Experiment gives ZnS (sphalerite, F-43m) a band gap of 3.8 eV (p-type). At the HSE06@PBE level, zincblende ZnS (-0.75% strain applied along the [111] axis) shows a computed direct gap Eg,dir of 3.399 eV. At the TASK level, SnGeSi4 (I-4m2) (under biaxial strain of +1.5% in the (001) plane) shows a computed band gap of 0.6 eV. According to r2SCAN meta-GGA, Ta2MoCN2 (Amm2) has a θD from the mean sound velocity of 580.1 K. According to DFT (PBE), TaNb2N3 (P-6m2) has a cell volume per atom of 11 Å3/atom. In the lab, YMg (Pm-3m) shows a bulk modulus of 42 GPa (Voigt average from measured stiffnesses). At the DFT (PBEsol) level, B2 YMg (Pm-3m) shows a B0 of 43 GPa. According to PET-OMAD-S (machine-learned potential), intermetallic LiCu (P4/mmm) has a θD from the mean sound velocity of 262.5 K. According to LDA (VWN), lanthanum telluride (LaTe) (P63/mmc) has a density of states within about 0.2 eV of the Fermi energy of 0.765 states/eV per atom. According to PET-OMAD-S (machine-learned potential), Nb4CN3 (P4/mmm) has a second-order elastic constant C44 of 108.8 GPa, a Poisson's ratio νH in the Hill approximation of 0.288, an aggregate compressional wave velocity VP of 7.799 km/s, an aggregate shear-wave velocity VS of 4.252 km/s and a θD from the mean sound velocity of 642.1 K. At the DFT-LDA level, hafnium zirconium titanium nitride (HfZrTiN3) (I4mm) (remark: doubtful: it includes the strain energy of another functional's geometry) shows a formation energy from the elements of -2.1 eV per atom. At the DFT (PBE) level, tetragonal PtS ((001) in-plane biaxial strain of -4.5%, no out-of-plane cell relaxation) shows an energy difference ΔE with respect to the unstrained lattice of 66.76 meV atom⁻¹ and a mean in-plane stress σ∥ (positive = tensile) of -13.55 GPa. When CaCrO4 (I41/amd) is measured, the volume is 13.89 Å³/atom (diffraction). At the DFT (PBE) level, chromatite (CaCrO4) shows a cell volume per atom of 14 Å3/atom. Experimentally, ScN (Fm-3m) at ambient pressure has a volume of 11.39 Å³/atom (diffraction). According to PET-OMAD-S (machine-learned potential), B1 ScN (pressure: 1.5 GPa) has a cell volume per atom of 11 Å3/atom.